Simulation summary

In experiments on LiPd (Pm-3m), the volume is 13.19 Å³/atom (diffraction). Within r2SCAN, CsCl-type LiPd is found to have an atomic volume of 13.0 Å³/atom.

BaCoN (space group P4/mmm) was studied in r²SCAN+rVV10, where its atomic volume equals 19.5 Å³/atom.

ThCO (space group C2/m) was studied in r²SCAN+D4, where its atomic volume equals 15.3 Å³/atom.

In the lab, Zn3(BO3)(PO4) (Cm) shows a volume of 10.90 Å³/atom (diffraction). Zn3(BO3)(PO4) (space group Cm) was studied in PBEsol, where its atomic volume equals 11.0 Å³/atom.

Within r2SCAN, BaIr2 (space group Fd-3m) is found to have an atomic volume of 20.4 Å³/atom.

BaLa4Pt4Au (space group Cmcm) was studied in r²SCAN+rVV10, where its atomic volume equals 26.3 Å³/atom.

Within r2SCAN, Mg2GaB3 (space group P-3m1) is found to have an atomic volume of 11.7 Å³/atom.

Within r2SCAN, MgNiCu (space group Imma) is found to have an atomic volume of 13.4 Å³/atom.

Within HSE06, ScGeO2N (space group C2/m) is found to have an atomic volume of 12.0 Å³/atom.

Within HSE06+D3, LiReO2F4 (space group P-42_1m) is found to have an atomic volume of 12.3 Å³/atom.

Within r²SCAN+rVV10, LiPaO3 (space group Immm) is found to have an atomic volume of 11.8 Å³/atom.

In the lab, ScAlO3 (Pnma) shows a volume of 9.30 Å³/atom (diffraction). Within r²SCAN+rVV10, ScAlO3 perovskite is found to have an atomic volume of 9.2 Å³/atom.

Experiment gives DyGa3 (Pm-3m) a volume of 19.48 Å³/atom (diffraction). DyGa3 (space group Pm-3m) was studied in r2SCAN, where its atomic volume equals 18.9 Å³/atom.

AsPSe3 (space group P2_1/c) was studied in r²SCAN+rVV10, where its atomic volume equals 25.7 Å³/atom.

Experiment gives ZrGeTe (P4/nmm) a volume of 21.42 Å³/atom (diffraction). ZrGeTe (space group P4/nmm) was studied in PBEsol, where its atomic volume equals 21.1 Å³/atom.

KScTe2 (space group R-3m) was studied in r²SCAN+rVV10, where its atomic volume equals 31.9 Å³/atom.

TlLaS2 (space group R-3m) was studied in r²SCAN+rVV10, where its atomic volume equals 28.8 Å³/atom.

ZrAu2 (space group I4/mmm) was studied in r2SCAN, where its atomic volume equals 18.8 Å³/atom.

GdCu2Sn2 (space group P4/nmm) was studied in r2SCAN, where its atomic volume equals 20.4 Å³/atom.

ThCr2Si2-type BaPd2As2 (space group I4/mmm) was studied in r2SCAN, where its atomic volume equals 21.3 Å³/atom.

ThRu2B2 (space group Fddd) was studied in r2SCAN, where its atomic volume equals 14.9 Å³/atom.

Within r²SCAN+rVV10, ThAsSe (space group P4/nmm) is found to have an atomic volume of 24.1 Å³/atom.

Within r²SCAN+rVV10, Rb2Ac2Bi2O (space group I4/mmm) is found to have an atomic volume of 37.8 Å³/atom.

Within r2SCAN, La3Mg3Ni2Au (space group Pnma) is found to have an atomic volume of 23.0 Å³/atom.